[DFT-PBE] Sc3HfN4 (No. 221), +3% uniaxial strain along [001]: crystallographic density Dx = 6.556 g/cc, average distance from each atom to its closest neighbor = 2.243 angstrom, smallest first-neighbour distance of hafnium = 2.243 angstrom, longest Hf bond length in the first coordination shell = 2.324 angstrom, mean lateral strain ε_lat = -0.567 %
[DFT-PBEsol] SnCs2Br3I3 (No. 160), +1% biaxial strain in the (11-20) plane: CBM effective mass = 0.23 m_0
[SevenNet-l3i5 (machine-learned potential)] Fe4Ba2S3Se3 (No. 38): bulk elastic modulus = 45 GPa
[DFT (LDA)] paraelectric LiNbO3 (R-3c), -1.5% biaxial strain in the (0001) plane: out-of-plane strain ε⊥ for the (0001) orientation = 1.241 %
[PBE+D3(BJ)] GaNaSeTe (No. 156): enthalpy of formation = -0.19 eV atom⁻¹
[rev-vdW-DF2] Sn4Pt (No. 68): volume per atom = 25.5 Å³/atom; vs expt.: volume = 23.39 Å³/atom (diffraction)
[DFT-PBE] CsCl-type nickel monoaluminide, -0.5% biaxial strain in the (001) plane: volume per atom = 12.1 Å³/atom; vs expt.: unstrained NiAl (Pm-3m): volume = 11.96 Å³/atom (diffraction)
[DFT-PBEsol] GeSnO3 (Amm2): CBM effective mass = 0.35 m_0
[DFT-PBE] MnMgOSe (No. 6), +1% biaxial strain in the (010) plane: volume per atom = 15.6 Å³/atom
[DFT-HSE06] GeSb2S4, sheet: computed direct band gap = 0.676 eV
[Stillinger-Weber (force field)] Cd2Zn2S3Se (P3m1), +1% biaxial strain in the (0001) plane (remark: without LO-TO splitting): top zone-centre optical mode = 441 cm-1
[DFT-PBEsol] ReWSe2Te2 (No. 156): magnetic moment per atom = 0.10 μB per atom